DFT results

## Pt₂InS₃ (space group P3̄m1, no. 164)
r²SCAN+rVV10 results
net spin moment: 0.00 μB/atom

## BaLaCuS₃ (space group Pnma, no. 62), (100)-oriented surface
DFT (r2SCAN) results
surface formation energy: 0.57 J m⁻²

## ErCu₄Au (space group F4̄3m, no. 216), (111)-oriented surface
RPBE results
DFT (RPBE) adsorption energy for H*: -0.34 eV
*OH adsorption energy ΔE from RPBE: -1.27 eV
difference in adsorption energy (H minus OH) calculated with the RPBE functional: 0.93 eV

## half-Heusler YNiBi
r²SCAN+rVV10 results
net spin moment: 0.00 μB/atom

## Sr₄Se₃S (space group R3̄m, no. 166)
r²SCAN+rVV10 results
net spin moment: 0.00 μB/atom

## La4Ag (space group I4/m)
DFT (r2SCAN) results
enthalpy of formation: -0.10 eV atom⁻¹

## K2ZnTe2 (space group Ibam)
an optimally tuned hybrid (PBE-based) results
SR exact-exchange weight from optimal tuning: 40.5 %
Wannier spread Ω of the orbital used for tuning: 3.01 Å²

## KBaPSe₄ (space group Pnma, no. 62)
r²SCAN+rVV10 results
ρ: 4.02 g/cm3
energy above the lowest-energy combination of other phases: -1 meV/atom
cohesion energy: 3.71 eV atom⁻¹

## FeB-type zirconium monogermanide, (210)-oriented surface
RPBE results
DFT (RPBE) adsorption energy for H*: 0.00 eV
*OH adsorption energy ΔE from RPBE: -0.898 eV
difference in adsorption energy (H minus OH) calculated with the RPBE functional: 0.90 eV

## gallium monoarsenide (GaAs) (space group I4/mmm, no. 139)
hybrid DFT (HSE06) results
theoretical bandgap: 0.00 eV
observed: GaAs (F-43m): band gap = 1.35 eV (direct)

## Zn3TeSe2 (space group P3m1)
hybrid DFT (HSE06) results
theoretical direct gap E_g^dir: 1.56 eV
theoretical band gap including spin-orbit coupling: 1.26 eV

## Sr₁₆SbSi₇O₃₂ (space group P1, no. 1)
r²SCAN0 results
remark: the magnetic order is undecided
net spin moment: 0.02 μB/atom

## ZrSI (space group Cmcm)
r²SCAN+rVV10 results
ρ: 4.60 g/cm3
energy above the lowest-energy combination of other phases: 21 meV/atom
cohesion energy: 5.03 eV atom⁻¹
DOS(E_F): 0.34 per eV per atom

## lithium metavanadate (LiVO₃) (space group P1̄, no. 2)
DFT (r2SCAN) results
volume per atom: 12.2 Å³/atom

## Hf₄TaOs₅ (space group P4/mmm, no. 123), (111)-oriented surface
DFT (r2SCAN) results
surface formation energy: 2.76 J m⁻²

## NbMn₂Pd₉ (space group P4/mmm, no. 123)
DFT (r2SCAN) results
volume per atom: 15.0 Å³/atom

## CaMg2Sb2 (space group P-3m1), (0001) surface
DFT (r2SCAN) results
surface formation energy: 0.57 J m⁻²

## Cu₂MgSnTe₄ (space group I4̄, no. 82)
DFT (r2SCAN) results
ρ: 5.42 g/cm3
energy above the lowest-energy combination of other phases: 26 meV/atom
cohesion energy: 3.10 eV atom⁻¹

## Fe₆AlGe (space group R3̄m, no. 166)
DFT (r2SCAN) results
enthalpy of formation: -0.08 eV atom⁻¹

## Y₂ReC₂ (space group Pnma, no. 62), (101)-oriented surface
DFT (r2SCAN) results
surface formation energy: 1.69 J m⁻²

## NaScW2O8 (space group P2/c), (010) surface
DFT (r2SCAN) results
ionization potential (IP): 7.60 eV

## ErPt₂Si₂ (space group P4/nmm, no. 129), (103)-oriented surface
DFT (r2SCAN) results
surface formation energy: 1.42 J m⁻²

## IrCu₄₇Sn₁₆ (space group Cm, no. 8)
DFT (r2SCAN) results
ρ: 9.35 g/cm3
energy above the lowest-energy combination of other phases: 40 meV/atom
cohesion energy: 3.76 eV atom⁻¹
DOS(E_F): 0.28 per eV per atom

## LiCaAlF6 (space group P-31c)
a hybrid's calculation of manganese's light (HSE06 ΔSCF on r²SCAN+U's structure, scaled to measurement) results
Mn²⁺ emission energy: 2.455 eV

## winstanleyite (titanium tellurite), nonmagnetic calculation
hybrid DFT (HSE06) results
volume per atom: 14.3 Å³/atom
observed: TiTe3O8 (Ia-3): volume = 13.70 Å³/atom (diffraction)

## Ca2GeO4 (space group Pnma)
DFT (r2SCAN) results
energy separation to the next conduction band at the CBM: 1.46 eV
smallest energy separation to the next band among states near the valence band maximum: 0.00 eV
m_h* along the lightest direction: 2.28 mₑ
effective hole mass m_h* along the direction of largest mass: 29.82 mₑ
energy separation between the VBM and the opposite-spin valence band edge: 0.00 eV
separation ΔE between the top valence band and the next lower band at the hole band edge: 0.00 eV

## α-ditantalum carbide
DFT (r2SCAN) results
ρ: 14.99 g/cm3
cohesion energy: 8.54 eV atom⁻¹
DOS(E_F): 0.209 per eV per atom
observed: density = 15.05 g/cm³ (Mo2C type, x-ray); Ta2C (hexagonal): cohesive energy = 8.58 eV per atom (atomization energy from thermochemical data at 298 K)

## zirconium(IV) oxide (ZrO₂) (space group Pca2₁, no. 29), Cl atom occupying an O lattice site (ClO)
the study of a defect in HSE06 (with r²SCAN's lattice and size correction) results
E_C − E_D (HSE06): 0.54 eV
defect acceptor ionization energy E_A − E_V calculated with HSE06: 4.99 eV
HSE06 depth of the defect's deepest level from the nearer band edge: 0.54 eV

## stannite Ag₂CdSnS₄
hybrid DFT (HSE06) results
theoretical bandgap: 1.30 eV

## beryllium telluride (BeTe) (space group F4̄3m, no. 216)
G0W0@r²SCAN (with r²SCAN's spin-orbit coupling added) results
theoretical minimum direct band gap (G0W0+SOC): 4.75 eV
smallest vertical gap minus band gap by single-shot GW including spin-orbit effects: 1.79 eV

## KPbIO₆ (space group P312, no. 149)
DFT (r2SCAN) results
net spin moment: 0.00 μB/atom

## Nb₅W₂ (space group R3̄m, no. 166)
DFT (r2SCAN) results
ρ: 11.43 g/cm3
energy above the lowest-energy combination of other phases: 7 meV/atom
cohesion energy: 6.90 eV atom⁻¹
DOS(E_F): 0.97 per eV per atom